V4O7 (P-1) was studied in r2SCAN+D3, where its V spin moment equals 1.28 μB.
Within rVV10, V$_2$CAs MAX phase is found to have a V spin moment of 0.00 μB.
Within PBE+U, NaVSi2O6 (C2/c) is found to have a V spin moment of 1.52 μB.
Within r2SCAN+rVV10, vanadyl molybdate (No. 85) is found to have a V spin moment of 0.62 μB. Experiment gives it an ordered moment of 0.41 μB (for V, 2 K, neutron powder diffraction).
Within vdW-DF2, Heusler Ni2VSn (Fm-3m) is found to have a V spin moment of 1.23 μB.
SnVRh$_2$ (No. 139) was studied in BEEF-vdW, where its V spin moment equals 1.35 μB.
full-Heusler VRu$_2$Si was studied in optB86b-vdW, where its V spin moment equals 0.79 μB.
Within SCAN, lacunar spinel V$_4$GaSe$_8$ (No. 216) is found to have a V spin moment of 1.28 μB.
Within revPBE+D3, calcite-type VBO3 (R-3c) is found to have a V spin moment of 1.59 μB.
δ-vanadium nitride was studied in r2SCAN meta-GGA, where its V spin moment equals 1.05 μB.
alpha-IrV was studied in SCAN, where its V spin moment equals 0.00 μB.
V6O13 (C2/m) was studied in vdW-DF-cx, where its V spin moment equals 0.69 μB and its O spin moment equals 0.11 μB.
C15 HfV2 (Fd-3m) was studied in HSEsol, where its V spin moment equals 1.58 μB.
Within SCAN, vanadium(III) oxychloride (No. 59) is found to have a V spin moment of 1.48 μB. In the lab, it shows an ordered moment of 1.3 μB (for V, 2 K, neutron powder diffraction).
Co$_3$V (No. 194) was studied in vdW-DF-cx, where its V spin moment equals 0.00 μB and its Co spin moment equals 0.00 μB.
VRu$_2$Ge (No. 225) was studied in DFT (PBE), where its V spin moment equals 0.97 μB.